{"formula": "Mo4Se3", "sg": "R-3m", "case": "constrained to the Bi4Se3 lattice", "xc": "r²SCAN+rVV10", "min. optical phonon freq. at Γ (imag. as negative) [cm⁻¹]": -47.72}
{"formula": "AlCuAu4", "sg": "Cmmm", "xc": "SCAN", "electronic density of states near the Fermi level (within about 0.2 eV) [states/eV per atom]": 0.298}
{"formula": "Y2MgS3", "sg": "P-3m1", "xc": "PBEsol", "volume [A^3/atom]": 19.5}
{"formula": "SrHOBr", "sg": "P63mc", "xc": "vdW-DF2", "Debye temperature from elastic constants [K]": 228.7}
{"formula": "CdZn2S3", "sg": "Cc", "xc": "PBEsol", "calculated band gap Eg [eV]": 1.62}
{"formula": "RhNb3", "sg": "Pm-3n", "case": "(001) plane strained biaxially by -0.75%", "xc": "PET-MAD-S 1.6 (machine-learned potential)", "strain-induced change in total energy [meV per atom]": 1.994, "average in-plane stress (tensile positive) [GPa]": -2.663}
{"formula": "AuAgBa2Sb2", "sg": "Pc", "case": "+1% uniaxial strain parallel to [100]", "xc": "HSE06", "calculated direct gap Eg,dir [eV]": 0.459}
{"formula": "Ga2Bi2SrO7", "sg": "R32", "case": "constrained to the SrBi2Al2O7 lattice", "xc": "HSE06", "calculated band gap Eg [eV]": 4.32}
{"formula": "Sr2CaTe3", "sg": "P-3m1", "xc": "PET-OMAD-S (machine-learned potential)", "C44 [GPa]": 30.16, "VRH Poisson's ratio": 0.246, "aggregate compressional wave velocity VP [km/s]": 3.703, "polycrystalline shear wave velocity [km/s]": 2.150, "Debye temperature from elastic constants [K]": 218.6}
{"formula": "zinc-blende mercury(II) selenide", "sg": "F-43m", "case": "(111) plane strained biaxially by -3%", "lab value": "unstrained HgSe (F-43m): a = 6.08 Å, density = 8.25 g/cm³ (300 K)", "xc": "r2SCAN", "a [Å]": 6.130, "volumetric mass density [g cm⁻³]": 8.079, "mean nearest-neighbour distance [Å]": 2.646, "min. Hg–1NN distance [Å]": 2.646, "longest Hg bond length in the first coordination shell [Å]": 2.661, "lattice strain perpendicular to the (111) planes [%]": 2.856}
{"formula": "α-Ti", "sg": "P63/mmc", "case": "+2.4% biaxial strain in the (10-10) plane", "lab value": "unstrained Ti (P63/mmc): band gap = 0 eV (a metal, no gap)", "xc": "vdW-DF", "calculated band gap Eg [eV]": 0.00}
{"formula": "TaLa2NaO6", "sg": "R3", "xc": "MN15-L", "calculated band gap Eg [eV]": 5.00}